As measured, unstrained SiC (8H, P63mc) has a band gap of 2.86 eV (indirect, exciton gap). With HSE12s, we obtain for 8H-SiC (under biaxial strain of +1% in the (0001) plane) a calculated band gap of 2.6 eV. With DFT-PBEsol, we obtain for Au2In3Sn [R3m] an E_f of -0.2 eV per atom. Calculations on LuTi2Al2Ga2 [Imm2] with PET-OMAD-S (machine-learned potential) yield a GH of 52.45 GPa, a Young's modulus (Voigt–Reuss–Hill average) of 132.0 GPa, an ω_max(Γ) of the simulation cell of 366.1 cm-1, a formation energy referenced to the I4/mmm phases of LuTi2Ga4 and LuTi2Al4 of -4.167 meV per atom, a Poisson's ratio (Hill) of 0.259 and a longitudinal sound speed in the polycrystalline material of 4.998 km/s. With HSEsol, we obtain for NiGeO3 [R-3] a magnetic moment of 0.4 μB/atom. When GeS2 (amorphous) is measured, the optical gap is 3.15 eV. Calculations on GeS2 [Pna21] with DFT-HSE06 yield a calculated band gap of 3.5 eV. Calculations on MgPdGa [I4mm] with RPA@r²SCAN yield an E_f of -0.6 eV per atom. With PET-OMat-S (machine-learned potential), we obtain for TiZrSb [I4/mmm] an average volume per atom of 21 Å³ per atom. Calculations on Cu2GaBS4 [I-42m] with DFT (LDA) (remark: doubtful) yield an electron band mass of 0.22 m0. With MGGAC, we obtain for SrRuIrSe6 [P312] a calculated band gap of 0.0 eV. Calculations on Au3Si [I4/mcm] (with the lattice vectors of Ir3Si) with DFT (LDA) yield a calculated band gap of 0.0 eV. With HSEsol, we obtain for Rb2MgCdF6 [Fm-3m] (+2.25% biaxial strain in the (001) plane) a calculated band gap of 7.0 eV. In experiments on unstrained Ba3In2O6 (tetragonal, I4/mmm), the band gap is 2.8 eV (powder). With DFT-HSE06, we obtain for Ba3In2O6 [I4/mmm] (ε_biax = +2% in the (110) plane, all other strains zero) a calculated band gap of 2.0 eV. Calculations on Sc3ZnAl2 [P4/mmm] (under biaxial strain of +1.5% in the (110) plane) with MACE-MPA-0 (machine-learned potential) (remark: without LO-TO splitting) yield a highest phonon wavenumber at q = 0 (without LO–TO splitting) of 268 cm-1. Calculations on ScInO2ClBr [Pmm2] with DFT (LDA) yield an average volume per atom of 19 Å³ per atom. Calculations on Hg2Zn3Se5 [R3m] with TM (remark: doubtful: the gap is so narrow that the bands may be crossed or inverted) yield a calculated band gap of 0.0 eV. Calculations on TlIn4Br3I2 [C2/m] with DFT-PBEsol yield a reciprocal of the direction-averaged inverse hole effective mass of 0.289 m0, a GH of 4.69 GPa, a Young's modulus (Voigt–Reuss–Hill average) of 12.84 GPa, an ω_max(Γ) of the simulation cell of 97.92 cm-1, a formation energy referenced to the C2/m phases of Tl5Br3I2 and In5Br3I2 of 0.964 meV per atom and a Poisson's ratio (Hill) of 0.369. As measured, MoSe2 (2H, P63/mmc) has a band gap of 1.1 eV (bulk, indirect). Calculations on MoSe2 [R-3m] with DFT (LDA) yield a calculated band gap of 0.0 eV. Calculations on Sr2Na2NiO2Se2 [I4/mmm] with DFT-r2SCAN (remark: doubtful) yield a GH of 37.36 GPa, a Young's modulus (Voigt–Reuss–Hill average) of 92.88 GPa, an elastic constant C11 of 117.6 GPa, an elastic constant C12 of 44.17 GPa, an elastic constant C13 of 35.65 GPa and an elastic constant C33 of 84.75 GPa. With rev-vdW-DF2, we obtain for NbW2Ir3 [P4/mmm] a density of states within about 0.2 eV of the Fermi energy of 0.622 states/eV per atom. With DFT-HSE06, we obtain for Zn2PbO4 [Cmmm] (with the lattice vectors of Zn2SnO4) a calculated band gap of 1.8 eV. With DFT-PBEsol, we obtain for CdZnS2 [P3m1] (remark: without LO-TO splitting) a highest phonon wavenumber at q = 0 (without LO–TO splitting) of 335 cm-1. With DD-r²SCANH, we obtain for Mg5ZnO6 [P-6m2] a calculated min. direct gap of 6.207 eV. With TASK, we obtain for Sc3In2GaN6 [P-3m1] an electron band mass of 0.67 m0. With LAK, we obtain for TaWZr2C4 [Pmm2] a density of states within about 0.2 eV of the Fermi energy of 0.573 states/eV per atom. With r²SCAN+rVV10, we obtain for Na2V2Br5Cl [Amm2] (remark: not the ground state) a largest local spin magnetic moment μ_spin of 2.603 Bohr magnetons. In experiments on Sr2MgMoO6 (I4/m), the band gap is 2.7 eV (powder, diffuse reflectance). With DFT-HSE06, we obtain for Sr2MgMoO6 [Fm-3m] a calculated band gap of 3.4 eV. With DFT-r2SCAN, we obtain for WHfVO6 [P312] (remark: not the ground state; without LO-TO splitting) a highest phonon wavenumber at q = 0 (without LO–TO splitting) of 761 cm-1. Calculations on AlGaS2 [Cm] with r²SCAN+rVV10 yield a calculated band gap of 2.1 eV. Calculations on TaMoW3 [I4mm] with DFT-HSE06 yield a calculated band gap of 0.0 eV. Calculations on Cs2Be2Br5Cl [Cm] with RS-DDH yield a calculated band gap of 7.6 eV. With DFT-HSE06, we obtain for VNi5 [P-1] an average volume per atom of 11 Å³ per atom. With DFT-r2SCAN, we obtain for Sn3NO4F3 [R3] an ε(0) of 13.